We ran PBEsol on Ti2InN (space group P63/mmc) (at 12 gigapascals) and found that its theoretical band gap is 0.0 eV. Measurements on Ti2InN (Cr2AlC type, P63/mmc) at ambient pressure find a band gap of 0 eV (a metal, no gap).
We ran PBE+D3(BJ) on CdHgZn2Te4 (space group Cm) (+2% uniaxial strain along [010]) and found that its electron effective mass m* is 0.04 m_0.
When Ga2AlSbAs2 (space group P3m1) is calculated with MACE-MPA-0 (machine-learned potential), the lowest zone-center optical phonon frequency (negative if imaginary) is 48.17 cm⁻¹.
When ordered Ga0.8Al0.2As (space group I-4) (ε_biax = -2.4% in the (001) plane) is calculated with WC, the electron effective mass m* is 0.04 m_0.
We ran LAK on PtNiCu2 (space group R-3m) and found that its average electron speed at the Fermi level is 4.814 10⁵ m/s.
When LiCuZr4Sb6 (space group I-42m) (-2% axial strain in the [110] direction) is calculated with vdW-DF-cx, the average volume per atom is 22 Å3/atom.
We ran PW91 on cubic perovskite strontium ferrate(IV) (space group Pm-3m) (AFM, alternating (111) planes) and found that its net spin moment is 0.0 μB/atom. Experiment gives SrFeO3 (Pm-3m) a saturation moment per atom of 0.7 μB (in a saturating field, 4 K, pulsed-field magnetization along [111]).
When ordered MnSe0.5Te0.5 (space group P-6m2) (-3.6% axial strain in the [0001] direction) is calculated with PBEsol, the cell parameter a is 3.850 Å, the lattice parameter c is 5.993 Å, the calculated density is 6.832 g/cm³, the ⟨dNN⟩ is 2.650 Å, the shortest center-to-vertex distance in the Mn coordination polyhedron is 2.619 Å and the d_max from Mn to its first coordination shell is 2.770 Å.
When a two-dimensional (2D) nanosheet of NbSeSCl2 (constrained to the NbSeSBr2 lattice) is calculated with PBE0@PBE, the theoretical minimum vertical band gap is 3.013 eV.
We ran PBE on HfSi5N8 (space group Pm) (constrained to the GeSi5N8 lattice) and found that its ⟨dNN⟩ is 1.730 Å and its mean distance between the hafnium site and the 4 closest atoms is 1.947 Å.
When Au4NCl (space group I-4m2) is calculated with r2SCAN, the density of states N(E) averaged over approximately EF ± 0.2 eV is 0.184 states/eV per atom.
When ordered Hf0.25Zr0.75O2 (space group C222) is calculated with LDA+U, the theoretical band gap is 4.0 eV.
When Te (space group Pm-3m) (started as Pmma) is calculated with rev-vdW-DF2, the average volume per atom is 32 Å3/atom. When Te (P3121) is measured, the volume is 34.00 Å³/atom (diffraction).
When Ca5ZnO6 (space group P-6m2) (+3% biaxial strain in the (0001) plane, other dimensions held) is calculated with rigid-ion Morse (force field), the E_strained − E_unstrained is 17.16 meV/atom and the direction-averaged in-plane stress σip (positive for tension) is 5.188 GPa.
When ZnGeN2 (space group R3m) is calculated with PET-MAD-S 1.6 (machine-learned potential), the average volume per atom is 12 Å3/atom. When ZnGeN2 (Pna21) is measured, the volume is 11.40 Å³/atom (diffraction).
When ZnMnSeTe (space group R-3m) is calculated with LDA, the calculated density is 7.152 g/cm³, the ⟨dNN⟩ is 2.600 Å, the cell parameter a is 3.657 Å, the lattice parameter c is 39.32 Å and the mean distance between the zinc site and the 6 closest atoms is 2.742 Å.